Simulation summary

Calculations on Cs2SbF5 (I4mm) with r²SCAN yield a calculated least direct gap of 5.36 eV. Calculations on Rb₂HfO₃ (C2/m) with HSE yield a calculated least direct gap of 4.92 eV. With HSE, we obtain for α-CuAlCl₄ a calculated least direct gap of 4.70 eV. Measurements on CuAlCl4 (P-42c) find an optical gap of 4.39 eV (powder, diffuse reflectance). Calculations on PtGeI4Br2 (P1) with HSE yield a calculated least direct gap of 1.38 eV. With HSE, we obtain for SrHf₂O₄F₂ (C2/c) a calculated least direct gap of 5.99 eV and a calculated band gap with spin-orbit coupling of 5.89 eV. With r²SCAN+rVV10, we obtain for CsK₂ScV₂O₈ (P-3m1) a calculated least direct gap of 3.67 eV. Calculations on CaYAlO4 (I4mm) with HSE yield a calculated least direct gap of 5.75 eV. Calculations on Cs₂Se₂ (Pbam) with HSE yield a calculated least direct gap of 2.35 eV. Calculations on Cs2PtBr6 (Fm-3m) with GGA-PBE yield a calculated least direct gap of 1.45 eV. In experiments on it, the optical gap is 1.88 eV (powder). Calculations on cubic Na₃SbS₄ with HSE yield a calculated least direct gap of 3.10 eV. Calculations on Li₄BeN₂ (Pnnm) with GGA-PBE yield a calculated least direct gap of 2.62 eV. Calculations on Ag₃SbS₃ (R3) with HSE yield a calculated least direct gap of 2.31 eV.